First-principles data

r²SCAN predicts that ZnRhNiHf (No. 119) has a Zn quadrupolar coupling magnitude of 3.74 MHz and a Zn NQR frequency ν_NQR (highest line) of 1.12 MHz.
r²SCAN predicts that Cs2CaSe2O6 (No. 166) has a Ca quadrupolar coupling magnitude of 0.515 MHz, a Ca NQR frequency ν_NQR (highest line) of 0.110 MHz, a selenium electric field gradient (V_zz) of -33.4 ×10²¹ V/m², an EFG asymmetry (Se) of 0.00, an oxygen electric field gradient (V_zz) of 13.5 ×10²¹ V/m² and an EFG asymmetry (O) of 0.06.
r²SCAN gives Ga2Ca (No. 194) a Ga quadrupolar coupling magnitude of 17.6 MHz and a Ga NQR frequency ν_NQR (highest line) of 8.79 MHz. When Ga2Ca (P63/mmc) is measured, the quadrupole coupling is 18.3 MHz (for Ga, for ⁶⁹Ga, by nuclear magnetic resonance, on a powder).
r²SCAN predicts that Sm3NiAlS7 (P63) has an Al quadrupolar coupling magnitude of 0.604 MHz and an Al NQR frequency ν_NQR (highest line) of 0.181 MHz.
r²SCAN gives Ru2VP (No. 63) a Ru quadrupolar coupling magnitude of 52.2 MHz, a Ru NQR frequency ν_NQR (highest line) of 15.1 MHz, a phosphorus electric field gradient (V_zz) of -4.03 ×10²¹ V/m² and an EFG asymmetry (P) of 0.96.
r²SCAN gives Cr4GaAuS8 (No. 216) a Cr quadrupolar coupling magnitude of 2.10 MHz and a Cr NQR frequency ν_NQR (highest line) of 1.07 MHz.
r2SCAN+rVV10 gives K2CaPbCl6 (P21/c) a Ca quadrupolar coupling magnitude of 0.344 MHz, a Ca NQR frequency ν_NQR (highest line) of 0.072 MHz, a lead electric field gradient (V_zz) of -2.69 ×10²¹ V/m² and an EFG asymmetry (Pb) of 0.51.
r2SCAN+U predicts that NaYbNiWO6 (P21) has a Ni quadrupolar coupling magnitude of 5.10 MHz, a Ni NQR frequency ν_NQR (highest line) of 2.65 MHz, a tungsten electric field gradient (V_zz) of 7.77 ×10²¹ V/m² and an EFG asymmetry (W) of 0.61.
r2SCAN+U gives BaVS2O8 (No. 148) a V quadrupolar coupling magnitude of 0.754 MHz, a V NQR frequency ν_NQR (highest line) of 0.162 MHz, a sulfur electric field gradient (V_zz) of -0.25 ×10²¹ V/m², an EFG asymmetry (S) of 0.00, a S quadrupolar coupling magnitude of 0.415 MHz and a S NQR frequency ν_NQR (highest line) of 0.207 MHz.
r2SCAN+rVV10 predicts that MnCuSrTe3 (No. 63) has a Cu quadrupolar coupling magnitude of 1.73 MHz, a Cu NQR frequency ν_NQR (highest line) of 0.965 MHz, a manganese electric field gradient (V_zz) of 1.39 ×10²¹ V/m², an EFG asymmetry (Mn) of 0.09, a Mn quadrupolar coupling magnitude of 11.1 MHz and a Mn NQR frequency ν_NQR (highest line) of 3.33 MHz.
r²SCAN gives ScCo2GaC (Cmcm) a Co quadrupolar coupling magnitude of 52.6 MHz, a Co NQR frequency ν_NQR (highest line) of 10.8 MHz, a gallium electric field gradient (V_zz) of 5.96 ×10²¹ V/m², an EFG asymmetry (Ga) of 0.31, a Ga quadrupolar coupling magnitude of 24.6 MHz and a Ga NQR frequency ν_NQR (highest line) of 12.5 MHz.
r²SCAN gives CaMg2Zn3 (P63/mmc) a Mg quadrupolar coupling magnitude of 3.29 MHz and a Mg NQR frequency ν_NQR (highest line) of 0.987 MHz.
r2SCAN+rVV10 gives Ga6Cs2Ge3S14 (No. 164) a Ga quadrupolar coupling magnitude of 14.5 MHz and a Ga NQR frequency ν_NQR (highest line) of 7.24 MHz.
r2SCAN+rVV10 predicts that Ca2NaRbI6 (No. 146) has a Na quadrupolar coupling magnitude of 0.272 MHz and a Na NQR frequency ν_NQR (highest line) of 0.136 MHz.
r²SCAN predicts that ZrHf2Li6N6 (No. 162) has a Hf quadrupolar coupling magnitude of 453 MHz, a Hf NQR frequency ν_NQR (highest line) of 97.2 MHz, a zirconium electric field gradient (V_zz) of 2.81 ×10²¹ V/m², an EFG asymmetry (Zr) of 0.00, a Zr quadrupolar coupling magnitude of 12.0 MHz and a Zr NQR frequency ν_NQR (highest line) of 3.59 MHz.
r²SCAN gives GaZn2CaSi (No. 119) a Zn quadrupolar coupling magnitude of 14.6 MHz, a Zn NQR frequency ν_NQR (highest line) of 4.38 MHz, a gallium electric field gradient (V_zz) of -7.67 ×10²¹ V/m², an EFG asymmetry (Ga) of 0.00, a Ga quadrupolar coupling magnitude of 31.7 MHz and a Ga NQR frequency ν_NQR (highest line) of 15.9 MHz.
r2SCAN+U+rVV10 predicts that CoCuKBr5 (No. 15) has a Cu quadrupolar coupling magnitude of 60.3 MHz, a Cu NQR frequency ν_NQR (highest line) of 30.2 MHz, a cobalt electric field gradient (V_zz) of -2.12 ×10²¹ V/m², an EFG asymmetry (Co) of 0.57, a Co quadrupolar coupling magnitude of 21.5 MHz and a Co NQR frequency ν_NQR (highest line) of 4.46 MHz.
r2SCAN+rVV10 predicts that SrCaSe2 (P4/nmm) has a Ca quadrupolar coupling magnitude of 0.972 MHz and a Ca NQR frequency ν_NQR (highest line) of 0.208 MHz.
r2SCAN+U gives RuGaFeO6 (No. 163) an O quadrupolar coupling magnitude of 2.50 MHz and an O NQR frequency ν_NQR (highest line) of 0.678 MHz.
r²SCAN predicts that WCa2SrO6 (No. 148) has an O quadrupolar coupling magnitude of 0.789 MHz and an O NQR frequency ν_NQR (highest line) of 0.228 MHz.
r2SCAN+rVV10 gives KSbH2Br8 (P-1) a Sb quadrupolar coupling magnitude of 25.6 MHz, a Sb NQR frequency ν_NQR (highest line) of 7.29 MHz, a hydrogen electric field gradient (V_zz) of 1.62 ×10²¹ V/m², an EFG asymmetry (H) of 0.01, a H quadrupolar coupling magnitude of 0.112 MHz and a H NQR frequency ν_NQR (highest line) of 0.085 MHz.
r²SCAN predicts that Zn2ZrSi (No. 123) has a Zn quadrupolar coupling magnitude of 13.5 MHz, a Zn NQR frequency ν_NQR (highest line) of 3.58 MHz, a silicon electric field gradient (V_zz) of 5.60 ×10²¹ V/m² and an EFG asymmetry (Si) of 0.00.
r²SCAN predicts that Cr2La2Ge2N (No. 12) has a Cr quadrupolar coupling magnitude of 12.4 MHz, a Cr NQR frequency ν_NQR (highest line) of 6.45 MHz, a germanium electric field gradient (V_zz) of 11.3 ×10²¹ V/m², an EFG asymmetry (Ge) of 0.19, a Ge quadrupolar coupling magnitude of 53.5 MHz and a Ge NQR frequency ν_NQR (highest line) of 8.90 MHz.
r²SCAN gives B2SO6 (No. 72) a S quadrupolar coupling magnitude of 5.22 MHz and a S NQR frequency ν_NQR (highest line) of 2.64 MHz.
r2SCAN+rVV10 predicts that C13H16ClN5O3PtS (P-1) has a Cl quadrupolar coupling magnitude of 35.6 MHz and a Cl NQR frequency ν_NQR (highest line) of 18.0 MHz.
r²SCAN gives BaMg3Al (P21/m) an Al quadrupolar coupling magnitude of 3.06 MHz and an Al NQR frequency ν_NQR (highest line) of 0.836 MHz.
r²SCAN gives RuNb2B2 (No. 71) a Ru quadrupolar coupling magnitude of 123 MHz, a Ru NQR frequency ν_NQR (highest line) of 37.0 MHz, a boron electric field gradient (V_zz) of -0.22 ×10²¹ V/m², an EFG asymmetry (B) of 0.29, a B quadrupolar coupling magnitude of 0.212 MHz and a B NQR frequency ν_NQR (highest line) of 0.108 MHz.
r²SCAN gives Cr3AlMg2S8 (No. 166) an Al quadrupolar coupling magnitude of 1.11 MHz, an Al NQR frequency ν_NQR (highest line) of 0.332 MHz, a chromium electric field gradient (V_zz) of -0.91 ×10²¹ V/m², an EFG asymmetry (Cr) of 0.40, a Cr quadrupolar coupling magnitude of 3.31 MHz and a Cr NQR frequency ν_NQR (highest line) of 1.70 MHz.
r²SCAN gives RbZn2In2F7 (R32) a Zn quadrupolar coupling magnitude of 11.7 MHz, a Zn NQR frequency ν_NQR (highest line) of 3.50 MHz, an indium electric field gradient (V_zz) of -12.3 ×10²¹ V/m², an EFG asymmetry (In) of 0.00, an In quadrupolar coupling magnitude of 230 MHz and an In NQR frequency ν_NQR (highest line) of 38.3 MHz.
r²SCAN predicts that La6IO12 (No. 148) has an I quadrupolar coupling magnitude of 20.1 MHz and an I NQR frequency ν_NQR (highest line) of 6.04 MHz.
r2SCAN+rVV10 predicts that Bi2In2Sc5 (No. 64) has a Bi quadrupolar coupling magnitude of 61.8 MHz and a Bi NQR frequency ν_NQR (highest line) of 9.52 MHz.
r²SCAN gives ThLi2K2S4 (No. 12) a Li quadrupolar coupling magnitude of 0.039 MHz, a Li NQR frequency ν_NQR (highest line) of 0.022 MHz, a thorium electric field gradient (V_zz) of 18.6 ×10²¹ V/m², an EFG asymmetry (Th) of 0.01, a Th quadrupolar coupling magnitude of 1399 MHz and a Th NQR frequency ν_NQR (highest line) of 420 MHz.